First-principles data

When SbNbAs2Cl2 [P3m1] is calculated with DFT-r2SCAN, the computed energy gap is 0.00 eV.

We ran DFT-PBE on theta-Al2O3 (+4.5% uniaxial strain along [010], other dimensions held) and found that its computed energy gap is 4.08 eV. In experiments on unstrained Al2O3 (θ, C2/m), the band gap is 7.4 eV.

When CoPdPt [I4mm] is calculated with DFT-PBE, the computed energy gap is 0.00 eV.

We ran PBE+D3(BJ) on Mo3ReS8 [P-6m2] (+1% biaxial strain in the (0001) plane) and found that its computed energy gap is 0.00 eV.

When TaVO5 [Pm] (at 4.5 GPa) is calculated with DFT-PBE, the computed energy gap is 0.84 eV.

We ran DFT-HSE06 on KY2CuS4 [Cmcm] (-0.5% biaxial strain in the (001) plane) and found that its computed energy gap is 1.84 eV.

We ran HSEsol on Pb2SnTiO6 [Pmm2] (+4.5% shear strain between [100] and [010]) and found that its computed energy gap is 2.99 eV.

When MnTe [P63/mmc] (+3% biaxial strain in the (11-20) plane) is calculated with DFT-PBE, the computed energy gap is 0.00 eV. When MnTe (P63/mmc) is measured, the band gap is 1.3 eV (roughly, an indirect gap, at liquid-helium temperature, on a bulk sample).

We ran DFT (LDA) on spinel Zn2SiO4 (on the lattice of Ni2SiO4) and found that its computed energy gap is 2.98 eV. Experiment gives unstrained Zn2SiO4 (willemite, R-3) a band gap of 5.4 eV.

When MgO [Fm-3m] (+3% uniaxial strain along [111]) is calculated with B3LYP, the computed energy gap is 6.33 eV. Experimentally, unstrained MgO (rock-salt, Fm-3m) has a band gap of 7.8 eV (approximate).

We ran DFT (LDA) on W3MoS8 [Imm2] (-4.5% uniaxial strain along [100], other dimensions held) and found that its computed energy gap is 0.74 eV. In experiments on Mo0.25W0.75S2 (alloy, P63/mmc), the band gap is 2.27 eV (1 layer, 300 K, scanning tunnelling spectroscopy).

We ran DFT-r2SCAN on MgZn2Se3 [Imm2] (+4.5% uniaxial strain along [001], other dimensions held) and found that its computed energy gap is 2.05 eV.

We ran DFT (LDA) on P4SeS5 [Cm] and found that its computed energy gap is 0.00 eV.

When RbOH [Cmcm] is calculated with revPBE, the computed energy gap is 2.80 eV.

We ran DFT (LDA) on MgZnF4 [Cmmm] (-0.75% biaxial strain in the (001) plane) and found that its computed energy gap is 4.87 eV.

When 1T-SnS2 (-1% uniaxial strain along [11-20]) is calculated with PBE+rVV10L, the computed energy gap is 1.39 eV. In experiments on unstrained SnS2 (2H polytype, hexagonal layered, P-3m1), the band gap is 2.48 eV (single crystal, 0 K, FTIR optical absorption).

We ran rVV10 on PbZnO2 [P4mm] (on the lattice of SnZnO2) and found that its computed energy gap is 1.02 eV.

We ran WC on La2ScAlO6 [P4/mmm] (at 10 GPa) and found that its computed energy gap is 2.83 eV.

We ran DFT-PBE on SnSiO4 [F-43m] (remark: doubtful) and found that its computed energy gap is 2.81 eV.

When Zr8N5 [P-4m2] is calculated with r2SCAN+rVV10, the computed energy gap is 0.00 eV.

We ran HSE03 on GeS2 [Pa-3] and found that its computed energy gap is 0.00 eV. Experiment gives GeS2 (phase not stated) a band gap of 3.4 eV.

When W (+2% biaxial strain in the (001) plane) is calculated with DFT-PBEsol, the computed energy gap is 0.00 eV. In the lab, unstrained W (Im-3m) shows a band gap of 0 eV (a metal, no gap).

When SnGe [C2/m] (+1.5% biaxial strain in the (001) plane) is calculated with DFT-r2SCAN, the computed energy gap is 0.00 eV.

We ran HSE06@PBE on KNaBeF4 [P63] and found that its computed energy gap is 8.45 eV.